DFT results

| Formula | Symmetry | System | Theory | Remark | Result | experiment |
|---|---|---|---|---|---|---|
| NbSe2I2 | C2/m, monoclinic | - | r²SCAN+rVV10 | - | r2SCAN-BTE phonon thermal conductivity at room temperature, maximised over all directions 4.11 W/(m·K) | - |
| titanium(IV) carbonate | Pa-3, cubic | (111) surface plane | r²SCAN | - | E_vac − E_VBM 7.9 eV | - |
| Li2CaHfF8 | I-4 | - | r²SCAN+rVV10 | - | modulus of elasticity in shear 32 GPa; Young's modulus E 86 GPa | - |
| Ti6In2O | C2/m, monoclinic | - | r²SCAN | - | second-largest principal plasma energy ħω_p as a fraction of the largest 0.78; flat-surface solar absorptance 46 %; T_vis (daylight, 200 nm thick film) 0.00 %; plasmonic figure of merit −ε′/ε″ at 555 nm 0.00; reflectance at 555 nm 51 %; variation of reflectance R with polarisation at 555 nm 4 points | - |
| Ta2Ni3S8 | Pbam, orthorhombic | - | strained cells' stresses (r²SCAN) | - | longitudinal modulus M passed to AMSET 79 GPa | - |
| Cd2BeTe3 | Cmc2_1, orthorhombic | temperature: 300 | r²SCAN | - | r2SCAN-BTE phonon thermal conductivity at room temperature, maximised over all directions 4.81 W/(m·K); isotope-pure κ_ph at room temperature, averaged over directions (BTE, r2SCAN) 4.60 W/(m·K); Γ_4ph/Γ_total of heat-carrying phonons at room temperature (r2SCAN, BTE) 16.6 %; Λ_50 at room temperature (phonon BTE, r2SCAN) 185.4 nm; aa component of the lattice thermal conductivity tensor at room temperature (BTE with r2SCAN force constants) 4.28 W/(m·K); lattice thermal conductivity along the b axis at room temperature (BTE, r2SCAN) 4.50 W/(m·K) | - |
| zinc blende GeSi | - | temperature: 300, bands: hse06, doping: 19 | Boltzmann transport at a constant relaxation time (r²SCAN's bands fitted to HSE06's, with spin-orbit coupling) | - | CRTA Seebeck coefficient α at room temperature for 10¹⁹ cm⁻³ electron doping -313 uV/K; electron inertial (conductivity) effective mass at room temperature for n = 10¹⁹ cm⁻³ 0.28 m0; N_v*K* (n-type, 10¹⁹ cm⁻³, 300 K) 8.0; doping-optimized n-type power factor at room temperature for a 10 fs scattering time 17.3 μW/(cm K²); peak thermoelectric power factor (PF) for electrons along the most favorable axis at room temperature with a constant relaxation time of 10 fs 17.3 μW/(cm K²); n-type PF_best/PF_worst at room temperature and the optimal doping for the best axis 1.0 | - |
| YAl3Cl12 | P3112 | (10-12) surface | r²SCAN+rVV10 | perhaps lowered by a distortion | surface formation energy 0.2 J m⁻² | - |
| Ba2YAgO4 | P4/mmm, tetragonal | - | HSE06, on the structure from r²SCAN, of the electrons alone, at long wavelengths | - | optical birefringence from the HSE06 hybrid functional 0.039; HSE06 refractive index 1.958 | - |
| NiMn2V3(PO4)6 | R3 | - | Boltzmann equation in r²SCAN+U | - | relative contribution of phonon coherences to the lattice thermal conductivity at room temperature (BTE, r2SCAN+U) 29.29 %; mean relative phonon linewidth at room temperature (BTE, r2SCAN+U) 2.93 % | - |
| La2PbO | R-3m, rhombohedral | temperature: 300 | HSE | without scattering by electrons; metallic, and in good metals electrons carry most of the heat; the lattice part leaves out scattering by electrons, so may be too high | phonon thermal conductivity in the direction of highest conductivity at room temperature from HSE06 Boltzmann transport calculations 2.62 W/(m·K); orientation-averaged phonon thermal conductivity at room temperature excluding phonon-isotope scattering (BTE with the HSE06 hybrid functional) 2.60 W/(m·K); κ_L along a at room temperature (HSE06, BTE) 2.58 W/(m·K); κ_lat along the b axis at room temperature from the phonon Boltzmann equation in HSE06 2.58 W/(m·K); HSE06 lattice thermal conductivity κ_lat in the c direction at room temperature from the phonon Boltzmann equation 2.62 W/(m·K) | - |
| Cu2CdGeTe2S2 | C2, monoclinic | - | HSE | - | calculated smallest direct band-gap energy E_g,dir 1.09 eV | - |
| KCdAuSe2 | Cmme, orthorhombic | (010) surface plane | r²SCAN+rVV10 | - | E_vac − E_VBM 3.4 eV | - |
| LiInSi2O6 | C2/c, monoclinic | - | Meep, on r²SCAN with the gap of HSE06 | - | efficiency η of a metalens zone (λ = 633 nm) 11.9 % | - |
| Ca2Pt2Ge | C2/c, monoclinic | (110) surface plane | r²SCAN | - | surface formation energy 1.0 J m⁻² | - |
| CaNi2Cu3 | P6/mmm | - | r²SCAN, from the optical spectrum | - | Drude plasma frequency 4.54 eV | - |
| BaAu2GeSe4 | C2221 | - | r²SCAN+rVV10 | - | mass density 7.07 g/cc; signed distance to the hull of all other phases (positive above) -4 meV/atom; cohesive energy 3.88 eV atom⁻¹ | - |
| Cr3Si-type V3Pt | - | - | OFR2 | - | enthalpy of formation -0.5 eV atom⁻¹ | - |
| BaZn2As2 | Pnma | - | HSE06+D3 | - | volume 22 Å³/atom | volume = 23.19 Å³/atom (diffraction) |
| Na3Mn4Te6 | C2/m, monoclinic | - | r²SCAN | - | calculated electronic band gap 0.0 eV | - |
| orthorhombic zinc monoarsenide | - | temperature: 600, bands: hse06, doping: 19 | Boltzmann transport with scattering in proportion to the density of states (r²SCAN's bands fitted to HSE06's, with spin-orbit coupling) | - | n-type Seebeck coefficient S (10¹⁹ cm⁻³, 600 K, DOS-proportional scattering) -296 uV/K; S (p = 10¹⁹ cm⁻³, T = 600 K, 1/τ ∝ DOS) 257 uV/K | - |
| Ti4NbGe3 | I4/mcm, tetragonal | - | r²SCAN | - | volume 16 Å³/atom | - |
| In4SnSe4 | Pa-3, cubic | (111) surface plane | r²SCAN | - | surface formation energy 0.5 J m⁻² | - |
| Sm11Ni4In9 | Cmmm | - | r²SCAN | 4f moments left out | magnetization M 0.0 μB/atom | - |
| aragonite calcium carbonate | - | - | r²SCAN | - | aa component of the lattice thermal conductivity tensor at room temperature (BTE with r2SCAN force constants) 2.54 W/(m·K); lattice thermal conductivity along the b axis at room temperature (BTE, r2SCAN) 2.49 W/(m·K); lattice thermal conductivity κ_L in the c direction at room temperature from the phonon BTE with the r2SCAN functional 2.31 W/(m·K); Λ_50 at room temperature (phonon BTE, r2SCAN) 6.5 nm; isotope-pure κ_ph at room temperature, averaged over directions (BTE, r2SCAN) 2.52 W/(m·K); Γ_4ph/Γ_total of heat-carrying phonons at room temperature (r2SCAN, BTE) 24.9 % | thermal conductivity = 2.23 W/(m K) (aragonite, polycrystal, 298 K), thermal conductivity = 2.3 W/(m K) (aragonite, 298 K, average of literature measurements, mostly 20-35 C) |
| Sc2In4O9 | P-3c1, trigonal | - | HSE | - | volume 12 Å³/atom | - |
| Y4In4O11 | P1, triclinic | - | r²SCAN+rVV10 | - | modulus of elasticity in shear 61 GPa; Young's modulus E 161 GPa | - |
| α-lithium aluminium hydride | - | - | r²SCAN | - | enthalpy of formation -0.2 eV atom⁻¹ | formation enthalpy = -117 kJ/mol (monoclinic, 298.15 K) |
| magnesiochromite (magnesium chromite) | - | - | HSE | - | calculated smallest direct band-gap energy E_g,dir 4.75 eV | MgCr2O4 (Fd-3m): band gap = 2.98 eV (nanostructure) |
| ZrGeTe3 | Pnma, orthorhombic | - | HSE06+D3 | - | magnetization M 0.0 μB/atom | - |
| NbPSe | Immm, orthorhombic | wavelength: 555, thickness: 200 | GGA-PBEsol | - | plasma energy (minimum over polarisation directions) 2.83 eV; second-largest principal plasma energy ħω_p as a fraction of the largest 0.97; reflectance at 555 nm 50 %; plasmonic figure of merit −ε′/ε″ at 555 nm 0.00; L* value 75.8; CIELAB a* -1 | - |
| Sn2Te2Se | R-3m | - | r²SCAN+rVV10 | - | magnetization M 0.0 μB/atom | - |